DFT results

Within PBE0@PBE, Al$_{3}$B$_{5}$N$_{8}$ [Pmm2] (at 1.5 GPa) is found to have a calculated E$_{g}$ of 5.0 eV.
Within HSE06@PBE, ordered Cd$_{0.5}$Zn$_{0.5}$Te [P3m1] (+1.6% biaxial strain in the (0001) plane, other dimensions held) is found to have a calculated E$_{g}$ of 1.6 eV.
SnSiO4 [P63mc] (on the lattice of SiGeO4) was studied in PBE0@PBE, where its calculated E$_{g}$ equals 6.9 eV.
Within r2SCAN+D3(BJ), AgHgAsTe3 [Cc] is found to have a calculated E$_{g}$ of 0.9 eV.
Within r2SCAN meta-GGA, ordered Ta$_{0.25}$Nb$_{0.75}$C [C2/m] (at 1.5 GPa) is found to have a calculated E$_{g}$ of 0.0 eV.
Within r2SCAN+rVV10, CuTiO2 [R-3m] is found to have a calculated E$_{g}$ of 0.0 eV.
lonsdaleite germanium (+1% uniaxial strain along [11-20]) was studied in DFT-LDA, where its calculated E$_{g}$ equals 0.0 eV.
anatase TiO2 [I41/amd] (+2% biaxial strain in the (001) plane, other dimensions held) was studied in DFT (PBEsol), where its calculated E$_{g}$ equals 2.0 eV. In experiments on unstrained TiO2 (anatase, I41/amd), the band gap is 3.2 eV.
Within r2SCAN meta-GGA, Zr$_{6}$C$_{5}$N [C2/m] (on the lattice of Ti6C5N) is found to have a calculated E$_{g}$ of 0.0 eV.
CdLi$_{2}$SiO$_{4}$ [C2/m] (+1.2% biaxial strain in the (001) plane) was studied in GLLB-SC, where its calculated E$_{g}$ equals 4.6 eV.
Within SCAN, ScBN$_{2}$ [P$\bar{6}$m2] (on the lattice of AlBN2) is found to have a calculated E$_{g}$ of 0.0 eV.
Within HSE06@PBE, PbPtF6 [R-3m] is found to have a calculated E$_{g}$ of 3.7 eV.
Nb$_{3}$TiCN$_{3}$ [P4/mmm] (+1% biaxial strain in the (001) plane) was studied in DFT (PBEsol), where its calculated E$_{g}$ equals 0.0 eV.
Within DFT (PBEsol), InB$_{2}$N$_{2}$As [Cm] is found to have a calculated E$_{g}$ of 0.4 eV.
GaBBi$_{2}$ [P$\bar{4}$m2] (at 4 GPa) was studied in DFT (PBEsol), where its calculated E$_{g}$ equals 0.0 eV.
ordered Mg$_{0.2}$Cd$_{0.8}$O [Cm] (+1% uniaxial strain along [010]) was studied in DFT (PBEsol) (remark: doubtful: the gap is so narrow that the bands may be crossed or inverted), where its calculated E$_{g}$ equals 0.1 eV.
tetragonal perovskite barium titanate (+1.5% biaxial strain in the (100) plane, other dimensions held) was studied in GLLB-SC, where its calculated E$_{g}$ equals 3.8 eV. In the lab, unstrained BaTiO3 (P4mm) shows a band gap of 3.25 eV.
Within HSEsol, ordered HfS$_{1.5}$Te$_{0.5}$ [P3m1] is found to have a calculated E$_{g}$ of 0.0 eV.
TaNaN$_{2}$ [R$\bar{3}$m] (+1.5% biaxial strain in the (0001) plane) was studied in HSE06@PBE, where its calculated E$_{g}$ equals 2.5 eV.
Within DFT (PBEsol), Sn3GeO8 [Immm] (+1.5% biaxial strain in the (100) plane, other dimensions held) is found to have a calculated E$_{g}$ of 0.6 eV.
SrBaSb$_{4}$O$_{12}$ [P2/m] (+1.5% uniaxial strain along [100]) was studied in vdW-DF2, where its calculated E$_{g}$ equals 2.8 eV.
MnGa2O4 [Fd-3m] was studied in r2SCAN meta-GGA, where its calculated E$_{g}$ equals 1.6 eV.
Within GFN1-xTB (tight binding), ordered Ge$_{0.125}$Si$_{0.875}$ [R3m] (on the lattice of SnSi7) is found to have a calculated E$_{g}$ of 0.5 eV.
Within DFT (PBE), CuNiRu$_{2}$ [R$\bar{3}$m] is found to have a calculated E$_{g}$ of 0.0 eV.
An isolated sheet of lead selenide (-1% biaxial strain in its plane) was studied in LAK, where its calculated E$_{g}$ equals 1.8 eV.
calcium hydride bromide [P6$_{3}$/mmc] (on the lattice of CaHI) was studied in DFT (PBE), where its calculated E$_{g}$ equals 3.3 eV.
A sheet of InS (-0.75% uniaxial strain in its plane, at right angles to a shortest lattice vector) was studied in HSE06@PBE, where its calculated E$_{g}$ equals 2.9 eV.
Within DFT-LDA, Ru$_{2}$WTi [Pmma] is found to have a calculated E$_{g}$ of 0.0 eV.
Within r2SCAN meta-GGA, NbTaCrC$_{3}$ [Amm2] (spins ferromagnetic) is found to have a calculated E$_{g}$ of 0.0 eV.
θ-tantalum nitride [P$\bar{6}$m2] (+0.8% uniaxial strain along [1-100]) was studied in r2SCAN+SOC, where its calculated E$_{g}$ equals 0.0 eV. Measurements on unstrained TaN (ε, hexagonal, P-62m) find a band gap of 0 eV (a metal, no gap).
Within HSE03, hexagonal zinc telluride [P6$_{3}$mc] is found to have a calculated E$_{g}$ of 2.1 eV. Measurements on ZnTe (P63mc) find a band gap of 2.3 eV (nanostructure, micro-photoluminescence of single nanowires at room temperature).
Within HSE06@PBE, lithium bismuthate [R$\bar{3}$] is found to have a calculated E$_{g}$ of 2.6 eV. Experimentally, LiBiO3 (Pccn) has an optical gap of 1.8 eV (diffuse reflectance).